DFT results

Task: estimate the SG4 result for trigonal Ge3Si2C (P3m1).
Answer: elastic constant C33 222.3 GPa, elastic constant C44 53.61 GPa, Poisson's ratio (Hill average) 0.255, Vickers hardness (empirical estimate) 8.422 GPa, longitudinal speed of sound in a polycrystal 6.188 km/s and transverse speed of sound in a polycrystal 3.551 km/s

Task: estimate the LC-ωPBE result for tetragonal CaMgS2 (P4/mmm).
Answer: calculated band gap 8.09 eV

Task: estimate the DFT (LDA) result for trigonal SrIrRhO6 (P312).
Answer: magnetic moment 0.00 μB/atom

Q: What does DFT (LDA) give for tetragonal Pt2PdAl (P4/mbm)?
A: The density of states within about 0.4 eV of the Fermi level is 0.617 states/eV per atom.

Task: estimate the DD-r²SCANH result for rhombohedral Ga3BP4 (R3m) (uniaxial strain ε = +1% along [0001]).
Answer: calculated band gap 1.61 eV

Q: What does DFT (r2SCAN) give for Ni2InSn (P-6m2) (remark: doubtful)?
A: The energy of mixing from NiSn and NiIn in the P63/mmc structure is -5.305 meV/atom.

Task: estimate the hybrid DFT (HSE06) result for orthorhombic BaSrMg4In2Ga2 (Amm2) (remark: without LO-TO splitting).
Answer: highest zone-center phonon 228 cm-1

Task: estimate the MACE-MPA-0 (machine-learned potential) result for monoclinic Sc2Ge2S7 (C2/m) (remark: without LO-TO splitting).
Answer: highest zone-center phonon 362 cm-1

Task: estimate the DFT (r2SCAN) result for tetragonal Hf3Fe2Ni (P4/mmm).
Answer: lattice constant a 3.113 Å, lattice constant c 9.547 Å, density 12.67 g/cm³, mean distance to the nearest neighbour 2.710 Å and mean distance from Hf to its 8 nearest neighbours 2.716 Å

Q: What does DFT (LDA) give for trigonal Bi2STeCl2 (P3m1) (ε = +2% along [0001], all other strain components zero)?
A: The energy relative to the unstrained cell is 0.707 meV/atom and the uniaxial stress, positive in tension is 0.475 GPa.

Task: estimate the DFT (r2SCAN) result for orthorhombic Y2NiSi (Amm2).
Answer: density 5.136 g/cm³, mean distance to the nearest neighbour 2.697 Å, lattice constant a 4.047 Å, lattice constant b 3.985 Å, lattice constant c 10.61 Å and mean distance from the Ni site to its 2 nearest neighbours 2.452 Å

Q: What does vdW-DF3-opt1 give for TiRuAl2 (F-43m)?
A: The formation energy is -0.56 eV/atom.

Task: estimate the DFT (PBEsol) result for Ca2ZnCdSi2 (C2/m).
Answer: formation energy -0.42 eV/atom

Task: estimate the HSEsol result for orthorhombic NiGe (Pnma).
Answer: calculated band gap 0.00 eV

Task: estimate the DFT (r2SCAN) result for cubic Mo (Im-3m) (uniaxial strain ε = -1.5% along [001]).
Answer: resistivity from phonons at 300 K (in the basal plane) 5.313 μΩ cm, resistivity from phonons at 300 K (along c) 5.225 μΩ cm, electron-phonon coupling constant λ 0.420 and electrons' mean free path at 300 K 13.34 nm
In the lab, Mo (bcc, Im-3m) shows an electron–phonon coupling constant of 0.41 (by McMillan's formula, Coulomb pseudopotential taken as 0.13). In the lab, unstrained Mo (bcc, Im-3m) shows a resistivity of 5.4 μΩ cm (ideal (bulk) value) and a resistivity of 5 μΩ cm (298 K).

Q: What does DFT (r2SCAN) give for cubic Mn2FeGa (F-43m) ((001)-plane biaxial strain: -1%)?
A: The magnetic moment is 1.80 μB/atom.
When unstrained Mn2FeGa (tetragonal Heusler (D0_22-type), I4/mmm) is measured, the saturation moment per atom is 0.1775 μB (5 K, magnetometry).